DFT results

2H-niobium diselenide was studied in r²SCAN+rVV10, where its volume equals 22 Å³/atom. Experiment gives it a volume of 21.44 Å³/atom (diffraction).